DFT results

1. FeSi-type OsSi: DFT-PBEsol elastic constant C44 158.6 GPa, Poisson's ratio (Hill average) 0.339
2. GeTiO4 (Cmmm): MACE-MPA-0 (machine-learned potential) volume 10.2 Å³/atom
3. 18R-ZnS (R3m): mBJ hole mass (harmonic mean over directions) 0.583 m_e; vs measured: ZnS (phase not stated): hole mass = 0.57 m_e (weighted average)
4. wurtzite AlAs (P63mc): DFT (LDA) (remark: without LO-TO splitting) highest zone-center phonon frequency 363 cm-1; vs measured: AlAs (zinc blende, F-43m): highest zone-centre phonon = 363 cm⁻¹ (Raman)
5. BaSrAsI (R3m): DFT-PBEsol lowest optical phonon at the zone centre (negative if imaginary) 57.08 cm⁻¹
6. Ta2CSi (R-3m): DFT-PBE lattice constant a 3.148 Å, lattice constant c 19.82 Å, density 11.78 g/cm³, mean distance to the nearest neighbour 2.328 Å
7. rock-salt InN, uniaxially strained by +1.6% along [001], zero transverse strain: DFT-PBE lowest optical phonon at the zone centre (negative if imaginary) 188.0 cm⁻¹
8. ZrVSi4 (P2/c): SevenNet-0 (machine-learned potential) formation energy -0.48 eV/atom
9. BaSrZr2O6 (Amm2), +1.2% biaxial strain in the (001) plane: HSE06@PBE calculated smallest direct gap 5.359 eV
10. W2Mo2SeTe7 (P3m1), [1-100], [0001] shear strain component = +3.6%: vdW-DF-cx calculated smallest direct gap 0.708 eV
11. Ca3Zr3In2N2 (P-4m2): PET-MAD-S 1.6 (machine-learned potential) formation energy -0.88 eV/atom
12. LiAu2 (P6/mmm): DFT-r2SCAN (remark: without LO-TO splitting) highest zone-center phonon frequency 186 cm-1
13. BiAlS3 (R3c), at 0.5 GPa: DFT-PBEsol volume 20.8 Å³/atom
14. FeNiB2 (Amm2), -2% uniaxial deformation along [010]: vdW-DF-C09 density of states within about 0.2 eV of the Fermi level 0.462 states/eV per atom, mean Fermi velocity 2.775 10⁵ m/s, spin polarisation near the Fermi level 5.13 %, largest spin moment on one atom 0.704 μB
15. CoTi (P-3m1): DFT-r2SCAN density of states within about 0.2 eV of the Fermi level 1.133 states/eV per atom, spin polarisation near the Fermi level -46.12 %, largest spin moment on one atom 1.989 μB
16. cubic WO3, uniaxially strained by +2% along [001], zero transverse strain: rev-vdW-DF2 (remark: without LO-TO splitting) highest zone-center phonon frequency 566 cm-1
17. InSb (Pmmn): DFT-r2SCAN (remark: doubtful: it includes the strain energy of another functional's geometry) formation energy -0.03 eV/atom; vs measured: InSb (cubic, F-43m): formation enthalpy = -30.5 kJ/mol (298 K)
18. Ag2Mn2TeO6 (C2/m): DFT-r2SCAN net magnetic moment 0.00 μB/atom
19. MgCdGa4O8 (F-43m), -2% biaxial strain in the (001) plane: SevenNet-0+D3(BJ) (machine-learned potential) energy relative to the unstrained cell 4.253 meV/atom, mean in-plane stress, positive in tension -3.073 GPa
20. Ag2Cu3InSn2 (Pm), [001], [010] shear strain component = +4.5%: DFT-r2SCAN mean distance to the nearest neighbour 2.635 Å, shortest distance from In to its first shell of neighbours 2.746 Å, longest distance from In to its first shell of neighbours 3.003 Å
21. VNbO4 (Cmmm), -4.5% uniaxial deformation along [100]: BLYP net magnetic moment 0.32 μB/atom
22. MgCl2, nanosheet: DFT-PBEsol electron affinity 2.17 eV
23. Cu3Au-type Pt3Sn, 7.5 GPa: DFT-PBE (remark: without LO-TO splitting) highest zone-center phonon frequency 180 cm-1
24. CuBiH4 (R-3m): PET-MAD-S 1.6 (machine-learned potential) (remark: without LO-TO splitting) highest zone-center phonon frequency 1481 cm-1